Calculated properties

MgHfGa6 in P4/mmm
functional: GGA-PBEsol
resistivity at 300 K: 19.5 μΩ cm

Hf2Ge in I4/mcm, +4.5% uniaxial strain parallel to [100]
functional: GGA-PBEsol
resistivity at 300 K: 25.9 μΩ cm
observed: unstrained Hf2Ge (I4/mcm): resistivity = 40 μΩ cm (polycrystal, 293 K, four-probe)

T′-La2CuO4 in I4/mmm
functional: r²SCAN
resistivity at 300 K: 29.7 μΩ cm

Mo2GeSi3 in Cm
functional: r²SCAN
resistivity at 300 K: 17.7 μΩ cm

fluorite-type LuH2, [001], [110] shear strain component = +1.5%
functional: GGA-PBEsol
resistivity at 300 K: 11.6 μΩ cm
observed: unstrained LuH2 (cubic fluorite, Fm-3m): resistivity = 9.3 μΩ cm (295 K, four-probe resistivity)

TaMoSi in Ima2
functional: GGA-PBEsol
resistivity at 300 K: 53.6 μΩ cm

Ta2VGe6 in C222
functional: GGA-PBEsol
resistivity at 300 K: 56.2 μΩ cm

Ta7Al in Cmmm, keeping the V7Al lattice
functional: GGA-PBEsol
resistivity at 300 K: 18.1 μΩ cm